goosecreekite (CaAl2Si6O16·5H2O): theory against experiment

Density. Experiment gives 2.21 g/cm³ (goosecreekite). Calculations give 2.22 g/cm³ with DFT (r2SCAN).

Volume. Experiment gives 11.36 Å³/atom (diffraction). Calculations give 11.36 Å³/atom with DFT (r2SCAN).